{"compound": "Al6MoTi", "space_group": "#65", "method": "GGA-PBEsol", "formation energy per atom [eV per atom]": -0.4}
{"compound": "2H-CuGaO2", "space_group": "P63/mmc", "system": "-0.8% biaxial strain in the (0001) plane", "method": "MACE-MPA-0+D3(BJ) (machine-learned potential)", "remark": "without LO-TO splitting", "highest-frequency Γ mode without LO–TO splitting [cm^-1]": 689, "observed": "unstrained CuGaO2 (rhombohedral delafossite, R-3m): highest zone-centre phonon = 729 cm⁻¹ (Raman spectroscopy)"}
{"compound": "K2S3 (dipotassium trisulfide)", "space_group": "#36", "system": "+3% biaxial strain parallel to (001)", "method": "r2SCAN+D3(BJ)-ATM", "softest optical mode frequency at q = 0 (negative if unstable) [cm^-1]": 63.65, "⟨ε∞⟩": 3.703, "static refractive index n(0) averaged over directions": 1.924}
{"compound": "NbTaC", "space_group": "#164", "method": "r²SCAN", "formation energy per atom [eV per atom]": -0.7}
{"compound": "Zn3MgO4", "space_group": "#6", "method": "PW91", "remark": "doubtful: it includes the strain energy of another functional's geometry", "formation energy per atom [eV per atom]": -1.8}
{"compound": "zinc-blende aluminium nitride", "system": "cell parameters taken from GaN", "method": "HSE", "computed minimum direct band gap [eV]": 4.422, "observed": "AlN (F-43m): smallest direct gap = 5.93 eV (film, spectroscopic ellipsometry)"}
{"compound": "simple cubic elemental silicon", "system": "pressurized to 10 GPa", "method": "LDA", "volume per atom [A^3/atom]": 15, "observed": "Si (Fd-3m) at ambient pressure: volume = 20.02 Å³/atom (298 K, diffraction)"}
{"compound": "ZrSiTe (zirconium silicon telluride)", "space_group": "#129", "method": "r2SCAN+rVV10", "remark": "doubtful: it includes the strain energy of another functional's geometry", "formation energy per atom [eV per atom]": -0.9}
{"compound": "LaZn2GaAs", "space_group": "P4/nmm", "method": "GGA-PBEsol", "volume per atom [A^3/atom]": 19}
{"compound": "TiSiC2", "space_group": "#8", "system": "pressurized to 4 GPa", "method": "GGA-PBE", "harmonic average of the effective mass of holes over crystal directions [m_0]": 0.820}
{"compound": "BaGe", "space_group": "Cmcm", "method": "PET-OMat-S (machine-learned potential)", "volume per atom [A^3/atom]": 34, "observed": "volume = 32.45 Å³/atom (diffraction)"}
{"compound": "Sn2Ge3SSe4", "space_group": "#8", "system": "+1% biaxial strain parallel to (001)", "method": "r²SCAN", "longest center-to-vertex distance in the Ge coordination polyhedron [angstrom]": 3.446, "strain perpendicular to the (001) plane [%]": -0.739}